Computed values

chalcopyrite ZnSiAs2
functional: DFT (PBEsol)
remark: without LO-TO splitting
highest Γ-point phonon frequency: 390 cm^-1

PbSn4S5 in I4/mmm, +1.5% biaxial strain in the (001) plane
functional: DFT (PBEsol)
elastic strain energy: 5.103 meV/atom
average of the two in-plane principal stresses (tension taken as positive): 2.237 GPa

Ca2TiSiO6 in Fm-3m, +2.4% uniaxial strain along [001]
functional: rigid-ion Morse (force field)
mean atomic volume: 10.6 Å^3/atom
experiment: unstrained Ca2TiSiO6 (Fm-3m): volume = 10.17 Å³/atom (diffraction)

CaZn3O4 in Amm2, biaxially strained by +1% in the (010) plane
functional: MACE-MPA-0+D3(BJ) (machine-learned potential)
mean atomic volume: 14.0 Å^3/atom

Ga2PN in P-4m2, ordered variant in P222
functional: DFT (PBEsol)
unit-cell parameter a: 3.515 angstrom
unit cell dimension c: 4.985 angstrom
crystal density: 4.973 g/cc
⟨dNN⟩: 2.100 angstrom

rhombohedral BiFeO3
functional: DFT (PBE)
remark: not the ground state
unit-cell parameter a: 5.561 angstrom
unit cell dimension c: 13.85 angstrom
crystal density: 8.400 g/cc
⟨dNN⟩: 2.056 angstrom
shortest O–neighbor distance in the first coordination shell: 1.981 angstrom
maximum distance from O to its first-shell neighbors: 2.052 angstrom
experiment: a = 5.571, c = 13.872 Å (R3c, ceramic, 298 K, XRD Rietveld refinement), density = 8.331 g/cm³ (perovskite, from unit-cell volume)

Pt3Pd3GeSi2 in Amm2, biaxially strained by -2.4% in the (001) plane
functional: DFT (PBEsol)
mean atomic volume: 14.4 Å^3/atom

GeGaSbS4 in R3m
functional: MACE-MPA-0 (machine-learned potential)
remark: doubtful: it includes the strain energy of another functional's geometry
ΔHf: -0.30 eV/atom

Hf2ZrS6, 2D form
functional: DFT (PBE)
ionisation energy: 6.35 eV

H12CuGeN2O6 in P-1
functional: r2SCAN+D3(BJ)
electron band mass: 3.32 m0

WRu in P4/mmm
functional: RPBE
remark: without LO-TO splitting
highest Γ-point phonon frequency: 203 cm^-1

BaPbRu2O6 in Imm2
functional: revPBE
magnetic moment: 0.38 μB per atom

rock-salt ZnTe in Fm-3m
functional: DFT (PBE)
crystal density: 6.669 g/cc
⟨dNN⟩: 2.886 angstrom
unit-cell parameter a: 5.771 angstrom
minimum distance from Zn to any other atom: 2.886 angstrom
experiment: ZnTe (zincblende, F-43m): density = 5.639 g/cm³

CuAlBr4 in C2/m
functional: MACE-MPA-0+D3(BJ) (machine-learned potential)
mean atomic volume: 24.6 Å^3/atom
experiment: CuAlBr4 (P-42c): volume = 29.04 Å³/atom (293 K, diffraction)

CuGaO2 in Cmmm
functional: DFT (PBE)
unit-cell parameter a: 7.717 angstrom
unit-cell edge length b: 8.629 angstrom
unit cell dimension c: 3.126 angstrom
crystal density: 5.274 g/cc
⟨dNN⟩: 1.938 angstrom
experiment: CuGaO2 (R-3m): density = 6.034 g/cm³ (X-ray)

RhCuAl4 in P4/mmm
functional: MACE-MPA-0 (machine-learned potential)
mean atomic volume: 16.6 Å^3/atom